First-principles data

Compound, Space group, System, experiment, Functional, Remark, Result
hexagonal ordered GaTe0.5Se0.5, P6_3mc, -, "GaTe0.5Se0.5 (alloy, monoclinic, C2/m): band gap 1.8 eV (nanostructure, photoluminescence)", GW (G0W0@PBE), -, calculated minimum vertical band gap 1.113 eV
α-tin monoxide, -, -, formation enthalpy -280.7 kJ/mol (298 K), r²SCAN+rVV10, -, heat of formation -1.43 eV atom⁻¹
ordered Hf0.5Ti0.5SSe, -, "2D slab, +1.6% biaxial strain in its plane", -, revTPSS, -, calculated minimum vertical band gap 0.376 eV
Cu2AlGaO4, P312, -, -, vdW-DF-C09, doubtful: it includes the strain energy of another functional's geometry, heat of formation -1.84 eV atom⁻¹
trigonal BeZn5S5Te, P3m1, -, -, MACE-MPA-0 (machine-learned potential), without LO-TO splitting, highest phonon wavenumber at q = 0 (without LO–TO splitting) 491 cm⁻¹
ScAsO4, I-4, -, -, PBE, doubtful, average nearest-neighbour interatomic distance 1.742 Å
KLuZr2O6, Pmm2, -, -, PBE0@PBE, -, calculated band gap 6.02 eV
cubic cobalt, Fd-3m, -, "Co (hcp, P63/mmc): saturation moment per atom 1.7 μB", LDA, -, magnetization M 1.64 Bohr magnetons per atom
wurtzite boron nitride, -, -, "BN (cubic, F-43m): shear modulus 409 GPa; BN (α, P63/mmc): Young's modulus 84.83 GPa (ceramic, 298 K, hot-pressed, parallel to pressing direction)", rev-vdW-DF2, -, VRH shear modulus G 385.8 GPa; VRH-averaged elastic modulus E 863.7 GPa; E − E(Fmm2) 11.63 meV atom⁻¹
PbWSe4, I41/a, -, -, r²SCAN+rVV10, -, volume per atom 28.6 Å³/atom
orthorhombic intermetallic CdZrNi2In, Cmmm, +1% uniaxial strain along [001], -, PBEsol, -, cell parameter a 9.485 Å; lattice parameter b 9.806 Å; lattice parameter c 3.577 Å; density ρ 8.702 g/cm³; average nearest-neighbour interatomic distance 2.569 Å; minimum distance from Cd to its nearest neighbors 2.702 Å
orthorhombic Ge3HfO8, Immm, +0.75% uniaxial strain along [010], -, PBE, -, electron effective mass 0.23 m0
Ta2NbPO10, Pmm2, -, -, r2SCAN, doubtful: it includes the strain energy of another functional's geometry, heat of formation -2.54 eV atom⁻¹
Ni3PdGeSi3, Pm, -, -, PBEsol, -, heat of formation -0.52 eV atom⁻¹
trigonal intermetallic Fe3CoNi2, P3m1, -, -, EAM (force field), -, "elastic constant C44 38.49 GPa; VRH Poisson's ratio 0.359; polycrystalline longitudinal sound velocity 4.814 km/s; speed of sound (shear waves, polycrystal) 2.260 km/s; Debye characteristic temperature from elastic data 337.4 K"
hexagonal cobalt molybdenum vanadium phosphide Co2MoVP4, P-6m2, -, -, LDA, -, cell parameter a 3.234 Å; lattice parameter c 10.92 Å; density ρ 6.521 g/cm³; average nearest-neighbour interatomic distance 2.265 Å